DFT results

| crystal | space group | case | functional | result | measured |
|---|---|---|---|---|---|
| rhombohedral Bi3Po4 | R-3m | (0001) facet | r²SCAN+rVV10 | γ_surf 0.22 J/m2 | - |
| Rb2MoO4 | Fd-3m | - | r²SCAN | volume 19.6 Å³ per atom | Rb2MoO4 (C2/m): volume = 20.24 Å³/atom (diffraction) |
| YBi2O3Cl3 | P4/nmm | - | HSE | calculated Eg (direct) 4.08 eV; volumetric mass density 6.28 g/cm3; ΔE vs. competing phases 26 meV/atom | - |
| ZnBe3Se4 | P63mc | - | r²SCAN+rVV10 | bulk modulus 77 GPa | - |
| rhombohedral Lu3YC3 | R3c | - | r²SCAN | volumetric mass density 9.57 g/cm3; ΔE vs. competing phases 18 meV/atom; cohesive energy 6.18 eV per atom | - |
| triclinic MgCrP2O7 | P-1 | temperature: 600 | HSE | relative weight of the four-phonon channel in the scattering of phonons that carry heat, from HSE06-based Boltzmann transport at 600 K 25.2 %; thermal-conductivity-weighted median phonon mean free path at 600 K from HSE06 BTE calculations 8.9 nm | - |
| rhombohedral DyScSb2 | R-3m | - | phonons alone in r²SCAN, at 300 K | electron MFP at 300 K from r²SCAN 31.4 nm | - |
| orthorhombic CaTeO4 | Pbcn | - | r²SCAN | volumetric mass density 4.63 g/cm3; ΔE vs. competing phases -49 meV/atom; cohesive energy 4.58 eV per atom | - |